DFT results

crystal, symmetry, system, method, remark, result, observed
CsRbOsO4, I-4, -, SCAN+rVV10, -, effective mass of electrons 3.17 m₀, -
strontium hexafluorotitanate, No. 148, -, PBEsol, -, second-order elastic constant C33 59.78 GPa; second-order elastic constant C44 44.27 GPa; Poisson's ratio (Voigt–Reuss–Hill average) 0.327; longitudinal sound velocity vl (polycrystalline) 5.382 km s⁻¹; shear sound speed (polycrystalline) 2.730 km s⁻¹; Debye temperature (elastic) 338.5 K, -
Na2PdH6, Fm-3m, +3% uniaxial strain along [001], PBEsol, without LO-TO splitting, highest Γ-point phonon frequency 1960 cm^-1, -
Sr2IrPtIn4, Amm2, -, r2SCAN, -, lowest optical-branch frequency at the BZ center (negative for an imaginary mode) 69.18 cm^-1, -
NiRhAl₂, No. 156, -, optB88-vdW, -, average volume per atom 14 Å^3/atom, -
Sc₂AlN₃, No. 71, -, HSE06, -, calculated smallest valence-to-conduction band gap at the same k-point 2.882 eV, -
LaRh₂B₂P, No. 139, -, RPA@r²SCAN, -, ΔEf -0.6 eV/atom, -
Zr₂Rh₆B, No. 225, -, r²SCAN+D3(BJ), -, density of electronic states g(E) within roughly 0.2 eV on either side of the Fermi level 0.625 states/eV per atom, -
HfPtS2, R-3m, -, rev-vdW-DF2, -, density of electronic states g(E) within roughly 0.2 eV on either side of the Fermi level 0.653 states/eV per atom; avg. Fermi velocity vF 3.592 10⁵ m/s, -
Ga₆Si₅, No. 167, -, r2SCAN, -, theoretical density 4.467 g/cc; average nearest-neighbour interatomic distance 2.442 Å; a 11.27 Å; length of lattice vector c 11.33 Å; Ga-site bond length averaged over the 5 nearest neighbours 2.556 Å, -
Ag₅Cu, No. 164, -, r2SCAN, -, average volume per atom 16 Å^3/atom, -
Sn₃InO, No. 221, -, r2SCAN, -, density of electronic states g(E) within roughly 0.2 eV on either side of the Fermi level 0.388 states/eV per atom, -
silver thiophosphate, No. 215, -, PET-MAD-S 1.6 (machine-learned potential), without LO-TO splitting, highest Γ-point phonon frequency 472 cm^-1, -
In₆AsSb₅, No. 156, -, HSE06, doubtful: it includes the strain energy of another functional's geometry, ΔEf -0.2 eV/atom, -
Hg₅SSe₄, No. 139, -, vdW-DF-C09, -, average volume per atom 22 Å^3/atom, -
Ba₂Zn₄Bi₃P, No. 21, -, MACE-MPA-0 (machine-learned potential), doubtful: it relaxed to a cell whose proportions differ from the given one's by over 8%, average volume per atom 27 Å^3/atom, -
NiAs-type titanium arsenide, -, at p = 4 GPa, PBEsol, -, density of electronic states g(E) within roughly 0.2 eV on either side of the Fermi level 0.775 states/eV per atom; avg. Fermi velocity vF 3.117 10⁵ m/s; direction-averaged Drude plasma frequency 3.522 eV; unscreened plasma energy in the basal plane 3.099 eV; ωp ∥ c 4.245 eV; ρ × λ (directional average) 12.89 10⁻¹⁶ Ω m², -
HfAuAl, No. 216, -, PET-MAD-S 1.6 (machine-learned potential), -, longitudinal sound velocity vl (polycrystalline) 4.125 km s⁻¹; shear sound speed (polycrystalline) 1.891 km s⁻¹; Debye temperature (elastic) 232.5 K, -
HfZr₄Se₁₀, No. 164, under uniaxial strain of +1% in the [11-20] direction, TM, -, calculated smallest valence-to-conduction band gap at the same k-point 1.066 eV, -
NSe2, Im-3, -, LDA, -, average volume per atom 20 Å^3/atom, -
alpha-tin, No. 227, +2.4% biaxial strain parallel to (001), r²SCAN+rVV10, -, density of electronic states g(E) within roughly 0.2 eV on either side of the Fermi level 0.044 states/eV per atom; energy relative to the unstrained structure 7.850 meV per atom; mean in-plane stress (negative in compression) 1.504 GPa, -
coesite (SiO2), C2/c, -1% biaxial strain in the (010) plane, non-SCC DFTB (tight binding), -, average volume per atom 11 Å^3/atom, unstrained SiO2 (C2/c): volume 11.45 Å³/atom (diffraction)
ZnNbF₆, No. 149, "+2.4% (0001) biaxial strain, out-of-plane dimension fixed", PBEsol, without LO-TO splitting, highest Γ-point phonon frequency 588 cm^-1, -
cadmium aluminate, No. 111, -, PBEsol, doubtful, directionally averaged hole effective mass (harmonic mean) 4.604 m₀, -
LuMoO₄Br, No. 2, -, PBEsol, -, average volume per atom 17 Å^3/atom, -
RhNi₂Co₃, No. 123, -, r2SCAN, -, ΔEf 0.0 eV/atom, -
MgS₂, No. 205, +1% biaxial strain parallel to (001), r2SCAN, -, lowest optical-branch frequency at the BZ center (negative for an imaginary mode) 126.5 cm^-1; mean phonon thermal conductivity κph at a temperature of 300 K 10.62 W m-1 K-1; isotropic average of the lattice thermal conductivity tensor at room temperature in the absence of isotopic disorder 10.88 W m-1 K-1, -
Li₂BaI₄, No. 12, -, r2SCAN, -, lowest optical-branch frequency at the BZ center (negative for an imaginary mode) 21.96 cm^-1, -
SrPdMnSiGe, No. 5, -, HISS, -, calculated band gap Eg 0.0 eV, -
ZrCo₄Sn, No. 216, -, PBEsol, without LO-TO splitting, highest Γ-point phonon frequency 334 cm^-1, -
In6GaNAs6, R3m, -, PET-OMAD-S (machine-learned potential), without LO-TO splitting, highest Γ-point phonon frequency 512 cm^-1, -
monocalcium aluminate, No. 11, "+1.6% (001) biaxial strain, out-of-plane dimension fixed", SevenNet-0 (machine-learned potential), -, lowest optical-branch frequency at the BZ center (negative for an imaginary mode) 113.6 cm^-1, -